Computed values

formula & symmetry & case & theory & remark & result & experiment \\
\hline
Nb1 S4 W1 & - & freestanding sheet & PBE & - & a 3.276 Å; cell length b 5.687 Å; distance between the outermost atomic planes 3.137 Å & - \\
CoCrS2Br2 & - & neutral Co vacancy in a sheet, 36-atom cell, from the pure elements & SevenNet-l3i5 (machine-learned potential) & - & ΔEf 1.3 eV & - \\
Ba2 Mn1 Mo1 O6 & I4/mmm, no. 139 & neutral point defect V_Ba, calculated in a cell of 30 atoms & PBE & - & average displacement of first-nearest-neighbor atoms away from the defect site 0.051 Å; maximum change in position of a host atom 0.300 Å & - \\
(100)-oriented orthorhombic ZnGeN₂ surface & Pna2₁, no. 33 & 5.5 Å thick & optB88-vdW & doubtful: it includes the strain energy of another functional's geometry & surface formation energy 1.6 J/m2 & - \\
Ta2Mo3 & Fmmm & (010) surface, 6.9 Å film & r2SCAN & doubtful: it includes the strain energy of another functional's geometry & surface formation energy 2.9 J/m2 & - \\
C6 Pb1 Si5 & Pm, no. 6 & neutral point defect V_Si (site 3 of 5), 24-atom host supercell, chemical potentials taken from the elemental phases & r2SCAN & doubtful: the cell, or its vacuum, may be too small for this result & ΔEf 6.3 eV & - \\
(101̄0)-oriented hexagonal NiS surface & - & 5.9 Å thick & PBEsol & - & average nearest-neighbor distance ⟨dNN⟩ 2.272 Å; geometric slab thickness excluding atomic radii 4.682 Å; minimum interatomic distance 2.252 Å & - \\
N2 Ta1 W1 & Imm2, no. 44 & neutral point defect V_Ta, calculated in a cell of 32 atoms & PBEsol & - & DOS near EF (about ±0.4 eV) 0.234 states/eV per atom & - \\
Bi2 O6 Pb1 Sn1 & R3, no. 146 & point defect Ge_Bi (site 2 of 2), 1 in every 8 substituted & LDA & - & substitutional energy -0.4 eV & - \\
Bi4 Se1 Te2 & R3̄m, no. 166 & - & PBEsol & - & formation energy -0.2 eV/atom & - \\
BaGa2H2 & P-3m1 & - & PBE & - & DOS near EF (about ±0.4 eV) 0.070 states/eV per atom & - \\
I1 P1 Zn2 & R3m, no. 160 & - & SevenNet-l3i5+D3(BJ) (machine-learned potential) & - & VRH shear modulus G 14.85 GPa; E_VRH 39.76 GPa; C11 89.25 GPa; C12 41.33 GPa; C13 14.65 GPa; C33 64.00 GPa & - \\
Al1 Cd1 Si2 Sr1 & P3m1, no. 156 & - & PBE & without LO-TO splitting & top zone-centre optical mode 310 cm-1 & - \\
(112̄0)-oriented Al2 Ga1 Sb3 surface & P3m1, no. 156 & 6.6 Å thick & PBE & doubtful: the gap is so narrow that the bands may be crossed or inverted & calculated minimum direct energy gap 0.385 eV & - \\
silver subfluoride (Ag₂F) & - & - & PBEsol & - & mean atomic volume 14 Å3/atom & volume 14.56 Å³/atom (diffraction) \\
HfTiO4 & P21212 & (010) surface, 7.6 Å film & PBE & - & IP 6.5 eV & - \\